DFT results

With r²SCAN+rVV10, we obtain for GeSbO3Br (R3m) a net magnetic moment μ of 0.0 μB/atom.
With DFT-r2SCAN, we obtain for Ruddlesden–Popper Cs2PbI2Cl2 an ε_elec from r2SCAN of 3.49.
Calculations on Cs2InGaBr6 (Fm-3m, no. 225) with rev-vdW-DF2 yield a theoretical density of 4.36 g cm⁻³ and an energy relative to the most stable decomposition products of 11 meV atom⁻¹.
With DFT-r2SCAN, we obtain for Sc2Ni2Si (Immm, no. 71) a net magnetic moment μ of 0.0 μB/atom.
Calculations on Cr5GaGe2 (I4/mcm, no. 140) with DFT-r2SCAN yield a max. atomic moment of 3.11 Bohr magnetons, a μ_0M_s of 0.00 T, an absolute spin polarisation at the Fermi level of 0.0 % and an energy change from FM to the most stable non-FM ordering of -363 meV per magnetic atom.
With DFT-HSE06, we obtain for TlPaF6 (P4_2/m, no. 84) a calculated lowest direct bandgap of 4.42 eV.
With DFT-r2SCAN, we obtain for Li3SCl (R3m, no. 160) a volume of 17 Å^3/atom.
With r²SCAN+rVV10, we obtain for Ba2MgCd3Bi4 (P-4m2) an E_form of -0.6 eV/atom.
Calculations on Ca2PbO4 (Pbam) with DFT-HSE06 yield a calculated lowest direct bandgap of 3.06 eV and a calculated Eg^SOC of 2.77 eV. In the lab, it shows an optical gap of 2.94 eV (from a Tauc plot, at an unstated temperature, by diffuse reflectance, on a powder).
Calculations on Mg2As2O5 (C2/c, no. 15) with DFT-PBE yield a net magnetic moment μ of 0.0 μB/atom.
Calculations on VMn2H2 (P-3m1) with DFT-PBEsol yield a volume of 8 Å^3/atom.
With r²SCAN+rVV10, we obtain for BeFe4S5 (P4/n, no. 85) a volume of 18 Å^3/atom.
Calculations on ZrIr (Cmcm, no. 63) with DFT-r2SCAN yield a volume of 18 Å^3/atom. Measurements on ZrIr (Pm-3m) find a volume of 18.26 Å³/atom (diffraction).
Calculations on Sc2CBr2 (P-3m1, no. 164) with r²SCAN+D4 yield a net magnetic moment μ of 0.0 μB/atom.
With DFT-HSE06, we obtain for Tl3NbTe4 (P6_3, no. 173) a calculated energy band gap of 1.9 eV.
With r²SCAN+rVV10, we obtain for HfS3 (P6_3/mmc, no. 194) an E_form of -0.7 eV/atom.